{"formula": "cubic AuK", "sg": "Pm-3m", "xc": "r2SCAN meta-GGA", "formation energy [eV per atom]": -0.3}
{"formula": "Ba3Al4Si2", "sg": "Cmcm", "case": "no spin", "xc": "r2SCAN meta-GGA", "formation energy [eV per atom]": -0.4}
{"formula": "hexagonal TlZnLa", "sg": "P63mc", "xc": "DFT (PBE)", "formation energy [eV per atom]": -0.4}
{"formula": "tetragonal Ga2Co2La", "sg": "I4/mmm", "xc": "r2SCAN meta-GGA", "formation energy [eV per atom]": -0.3}
{"formula": "hexagonal Pr2O3", "sg": "P63/mmc", "xc": "r2SCAN meta-GGA", "formation energy [eV per atom]": -3.5, "observed": "Pr2O3 (phase not stated): formation enthalpy -436.8 kcal/mol, or -3.788 eV/atom (298 K, combustion calorimetry)"}
{"formula": "LuNiC2", "sg": "Amm2", "xc": "r2SCAN meta-GGA", "formation energy [eV per atom]": -0.4}
{"formula": "cubic AlAuHf", "sg": "F-43m", "xc": "r2SCAN meta-GGA", "formation energy [eV per atom]": -0.6}
{"formula": "monoclinic LaSeO4Br", "sg": "C2/m", "xc": "r2SCAN meta-GGA", "formation energy [eV per atom]": -1.9}
{"formula": "hexagonal CuLi5N2", "sg": "P6/mmm", "xc": "DFT (PBE)", "formation energy [eV per atom]": -0.4}
{"formula": "rhombohedral ScTlO2", "sg": "R-3m", "case": "non-spin-polarized", "xc": "r²SCAN+rVV10", "formation energy [eV per atom]": -2.6}
{"formula": "rhombohedral Ca3Al6B8O24", "sg": "R3", "xc": "r2SCAN meta-GGA", "formation energy [eV per atom]": -2.9}
{"formula": "LiB", "sg": "P6/mmm", "xc": "r2SCAN meta-GGA", "formation energy [eV per atom]": -0.1}
{"formula": "NaMnSbO4", "sg": "P4/nmm", "xc": "r²SCAN+U", "formation energy [eV per atom]": -1.8}
{"formula": "hexagonal TiB2", "xc": "DFT (PBE)", "formation energy [eV per atom]": -1.1, "observed": "formation enthalpy -323.9 kJ/mol"}
{"formula": "monoclinic Mn2Cs3F9", "sg": "C2", "xc": "r²SCAN+U+rVV10", "formation energy [eV per atom]": -3.0}
{"formula": "monoclinic Nb2Ti3Cr2O13", "sg": "P2/m", "xc": "r²SCAN+U", "formation energy [eV per atom]": -2.9}